Computed values

compound & space group & case & method & remark & result & measured \\
\hline
rutile titanium(IV) oxide & - & - & SCAN & - & calculated minimum direct band gap 2.171 eV & smallest direct gap 3.2 eV (rutile) \\
Bi3AsO7 & P-1 & - & PBE0@PBE & - & calculated energy band gap 3.94 eV & - \\
AgTlSe2 & I-42d & at 1.5 GPa & DFT-PBE & - & calculated energy band gap 0.00 eV & AgTlSe2 (phase not stated) at ambient pressure: band gap 0.72 eV \\
ordered AlP0.5As0.5 & Cm & at 6 GPa & PW91 & - & hole effective mass (harmonic mean over directions) 0.312 m_0 & - \\
Cu2GaAlO4 & P-3m1 & +1% uniaxial strain along [0001] & PET-MAD-S 1.6+D3(BJ) (machine-learned potential) & - & E(ε) − E(0) 1.606 meV atom⁻¹; σ_uniaxial (tensile > 0) 5.037 GPa & - \\
lanthanum scandium oxide & R-3c & - & DFT-PBEsol & - & average volume per atom 13.0 Å³ per atom & LaScO3 (Pnma): volume 13.31 Å³/atom (diffraction) \\
GaB3N2P2 & Imm2 & - & GFN1-xTB (tight binding) & - & min. optical phonon freq. at Γ (imag. as negative) -66.63 cm⁻¹ & - \\
LaCd4 & I4/mmm & - & DFT (LDA) & - & density of electronic states g(E) within roughly 0.2 eV on either side of the Fermi level 0.727 states/eV per atom & - \\
ordered Hf0.25Zr0.75N & C2/m & - & PET-MAD-S 1.6 (machine-learned potential) & - & min. optical phonon freq. at Γ (imag. as negative) 121.6 cm⁻¹ & - \\
Fe3Co2Ni & P4/mmm & - & MEAM (force field) & - & min. optical phonon freq. at Γ (imag. as negative) 149.2 cm⁻¹ & - \\
SbVAs2F2 & P-6m2 & -4.5% biaxial strain in the (0001) plane, other dimensions held & PBE+D3(BJ) & - & density of electronic states g(E) within roughly 0.2 eV on either side of the Fermi level 0.430 states/eV per atom; E(ε) − E(0) 49.92 meV atom⁻¹; half-trace of the in-plane stress tensor (compression negative) -11.24 GPa & - \\
NaLiMn4S8 & F-43m & +0.5% biaxial strain in the (110) plane & DFT-PBEsol & doubtful & density of electronic states g(E) within roughly 0.4 eV on either side of the Fermi level 0.494 states/eV per atom; degree of spin polarisation around EF -84.02 % & - \\